Simulation summary

We ran r2SCAN on ordered Ga0.2Al0.8As [Cm, #8] and found that its formation energy from the elements is -0.6 eV per atom.
We ran PBEsol on Cu5FeSe6 [P3m1] and found that its formation energy from the elements is -0.1 eV per atom.
We ran rev-vdW-DF2 on SnTiSSe3 [P3m1] (remark: doubtful: it includes the strain energy of another functional's geometry) and found that its formation energy from the elements is -0.8 eV per atom.
We ran PBEsol on Na6CSe [P-6m2, #187] and found that its formation energy from the elements is 0.2 eV per atom.
We ran WC on LiPdIn2 [Fm-3m, #225] and found that its formation energy from the elements is -0.5 eV per atom.
When ordered CrP0.5As0.5 [P-6m2, #187] is calculated with PBEsol (remark: doubtful: it includes the strain energy of another functional's geometry), the formation energy from the elements is -0.3 eV per atom.
When SnPbSi6 [R3m, #160] is calculated with PET-MAD-S 1.6 (machine-learned potential), the formation energy from the elements is 0.2 eV per atom.
We ran MACE-MPA-0 (machine-learned potential) on IrPtGeSi [Pm, #6] and found that its formation energy from the elements is -0.6 eV per atom.
We ran PBEsol on SnZr2GeO8 [Pmm2, #25] and found that its formation energy from the elements is -2.5 eV per atom.
We ran PBEsol on HfMoCo4 [F-43m, #216] and found that its formation energy from the elements is -0.2 eV per atom.
When ordered SnS1.25Se0.75 [Cm, #8] (Cm configuration, 50% heteroatomic pairs) is calculated with MACE-MPA-0 (machine-learned potential) (remark: doubtful: it includes the strain energy of another functional's geometry), the formation energy from the elements is -0.4 eV per atom.
When SnZnO2 [P4mm, #99] is calculated with PBE+D3(BJ), the formation energy from the elements is -1.2 eV per atom.
We ran PET-OMAD-S (machine-learned potential) on Mo3SnSe8 [P-6m2, #187] (remark: doubtful: it includes the strain energy of another functional's geometry) and found that its formation energy from the elements is -0.5 eV per atom.
We ran LDA on B1 SrSe and found that its formation energy from the elements is -2.1 eV per atom. Measurements on it find a formation enthalpy of -385.8 kJ/mol, or -1.999 eV/atom (298 K).
When TiZr2Si [R-3m, #166] is calculated with SevenNet-l3i5 (machine-learned potential) (remark: not the ground state), the formation energy from the elements is -0.3 eV per atom.
We ran PBEsol on ordered ZrS1.5Se0.5 [Imm2, #44] and found that its formation energy from the elements is -1.5 eV per atom.
When PdNi3Si4 [Pm, #6] is calculated with r2SCAN (remark: doubtful: it includes the strain energy of another functional's geometry), the formation energy from the elements is -0.5 eV per atom.
We ran SevenNet-l3i5 (machine-learned potential) on delta′-Ti2N and found that its formation energy from the elements is -1.4 eV per atom. Experiment gives Ti2N (P42/mnm) a formation enthalpy of -397.4 kJ/mol (handbook value quoted as experimental).
When Na2ThF6 [P-62m] is calculated with LDA, the formation energy from the elements is -3.8 eV per atom.
We ran PBEsol on NiCuSn2 [P-3m1, #164] and found that its formation energy from the elements is -0.2 eV per atom.
We ran r2SCAN on PbSiGe2 [P-4m2, #115] and found that its formation energy from the elements is 0.2 eV per atom.
When PbSnSSe [Pm, #6] is calculated with LDA (remark: doubtful: it includes the strain energy of another functional's geometry), the formation energy from the elements is -0.5 eV per atom.
We ran PBE+D3(BJ) on HfTaSSe3 [P3m1] and found that its formation energy from the elements is -1.1 eV per atom.
When Pt3Zn3AlSn [Amm2, #38] is calculated with PET-OMAD-S (machine-learned potential), the formation energy from the elements is -0.4 eV per atom.